First-principles data

Crystal & Space group & System & experiment & Functional & Remark & Result \\
\hline
C$_{18}$H$_8$B$_2$N$_4$O$_4$ & P$\bar{1}$, No. 2 & under 3 GPa pressure & C18H8B2N4O4 (P-1) at ambient pressure: volume = 11.64 Å³/atom (173 K, diffraction) & HSE06+D3(BJ) & - & average volume per atom 10 Å³ per atom \\
MgHfPtZn & P42/mmc & - & - & HSE12s & - & mean density of states in a window of roughly ±0.4 eV centred on E$_F$ 0.356 states/eV per atom \\
SrCu$_3$O$_4$ & Pm$\bar{3}$n, No. 223 & - & - & SevenNet-l3i5 (machine-learned potential) & - & G$_H$ 54.48 GPa; E$_{VRH}$ 145.5 GPa; single-crystal elastic constant C11 212.9 GPa; single-crystal elastic constant C12 114.2 GPa; single-crystal elastic constant C44 58.18 GPa; ν$_H$ 0.335 \\
Ag2ScAlSTe3 & P1 & - & - & LDA & doubtful: it includes the strain energy of another functional's geometry & enthalpy of formation -0.5 eV atom⁻¹ \\
BaSrPb2Zn2N4 & Amm2 & - & - & PBEsol+D3(BJ) & - & calculated smallest direct gap 0.418 eV \\
Ni2In-type CaH2 & P63/mmc & started as Cmcm & - & HSE06 & - & onset of the high-absorption region (α ≥ 10/μm) 3.610 eV; reflectance at 589 nm 13.70 %; real refractive index (589 nm) 2.176; extinction coefficient at 589 nm 0.000; real refractive index (193 nm) 2.406; extinction coefficient at 193 nm 1.956 \\
PbZnTe$_2$ & R3m, No. 160 & - & - & LDA & - & hole conductivity effective mass (directional harmonic mean) 0.281 m_0 \\
Sr$_2$CdH$_6$ & P$\bar{3}$m1, No. 164 & in the unit cell of Sr$_2$MgH$_6$ & - & PBEsol & - & hole conductivity effective mass (directional harmonic mean) 0.350 m_0; G$_H$ 39.57 GPa; E$_{VRH}$ 96.92 GPa; single-crystal elastic constant C11 105.9 GPa; single-crystal elastic constant C12 32.47 GPa \\